Calculations on CsCdInTe3 (C2/c) with HSE06+D3 (remark: it relaxed far from the starting structure) yield a ΔH_f of -0.73 eV per atom. Measurements on Y2O3 (Ia-3) find a formation enthalpy of -1905 kJ/mol (cubic, thermochemical tables). Calculations on cubic yttrium sesquioxide with r2SCAN+D3 yield a ΔH_f of -3.91 eV per atom. Calculations on Co3S4 (Fd-3m) with vdW-DF-cx yield a net magnetization of 0.00 μB per atom. Calculations on hcp technetium with rVV10 yield an elastic constant C33 of 525 GPa, an elastic constant C44 of 120 GPa and an elastic constant C66 of 122 GPa. In the lab, Ba2SiO4 (Pnma) shows a volume of 15.84 Å³/atom (diffraction). Calculations on orthorhombic dibarium silicate (Pnma, No. 62) with revTPSS yield a mean atomic volume of 15.9 A^3/atom. With HSE06+D3, we obtain for CeB4 (P4/mbm) a net magnetization of 0.19 μB per atom. Measurements on GaS (P63/mmc) find a refractive index of 2.715 (at 633 nm). With r2SCAN+rVV10 with independent particles and r2SCAN+rVV10's gap, at long wavelengths, we obtain for beta-gallium monosulfide (P63/mmc, No. 194) (on the r2SCAN+rVV10 structure) a n of 2.57 and a birefringence δ of 0.0457. As measured, NbO2 (I41/a) has a band gap of 0.88 eV. With optB88-vdW, we obtain for alpha-niobium(IV) oxide a computed VBM–CBM gap of 0.44 eV. As measured, CaIrO3 (Cmcm) has a volume of 11.30 Å³/atom (100 K, diffraction). Calculations on post-perovskite calcium iridate with PBEsol, at 300 K with vibrations, on the crystal relaxed again in that yield a mean atomic volume of 11.3 A^3/atom. With SCAN, we obtain for aluminium triiodide (P21/c, No. 14) a computed VBM–CBM gap of 3.57 eV. As measured, Cs2SnBr6 (Fm-3m) has a = 10.77 Å (powder, diffraction). Calculations on cubic cesium hexabromostannate(IV) with r2SCAN+D4 yield a lattice parameter a of 10.887 Å. With PBE+D3, we obtain for BiCuOSe (P4/nmm) a ΔH_f of -0.68 eV per atom.